crystal & space group & method & volume per atom [Å³ per atom] & expt. \\
\hline
RbCuS2 & Cmcm & r2SCAN meta-GGA & 32.0 & - \\
HfRuGe & Ima2 & DFT (PBE) & 16.4 & - \\
Sb & Im-3m & DFT (PBE) & 27.3 & Sb (R-3m): volume 30.14 Å³/atom (diffraction) \\
TiIr3Te6 & P-31c & r2SCAN meta-GGA & 24.0 & - \\
LiScNiGe & F-43m & DFT (PBE) & 13.9 & - \\
Li2ZnSiSe4 & Pc & HSEsol & 22.3 & - \\
La2SeS2 & Pnma & r2SCAN meta-GGA & 26.2 & - \\
RbTlH2 & Cmcm & r2SCAN meta-GGA & 24.4 & - \\
PbSe & R-3 & DFT (PBE) & 34.2 & PbSe (Fm-3m): volume 28.45 Å³/atom (120 K, diffraction) \\
NaMg2PBr2 & R-3m & r2SCAN+rVV10 & 25.1 & - \\
IrTeCl & Pnma & r2SCAN+D4 & 23.0 & - \\
TaMnBe & Imma & r2SCAN meta-GGA & 12.7 & - \\